DFT results

Compound; Space group; Functional; Average volume per atom [Å3/atom]; observed
Gd3CuO6; Cmc21, No. 36; r2SCAN+U; 13.8; -
MnNi4Ga3; P4/mmm, No. 123; r2SCAN; 12.0; -
BaSn3S4; P21/m, No. 11; r2SCAN+rVV10; 26.1; -
Mn23FeO32; P-1, No. 2; r2SCAN+U; 11.3; -
Li2B2S5; Cmcm, No. 63; r2SCAN+rVV10; 19.2; volume 19.45 Å³/atom (diffraction)
K4ZnP2; R-3m, No. 166; LAK; 34.1; volume 34.53 Å³/atom (diffraction)
Sr2NiCu; P63/mmc, No. 194; r2SCAN+rVV10; 29.4; -
LiSrCl3; R3c, No. 161; r2SCAN; 24.7; -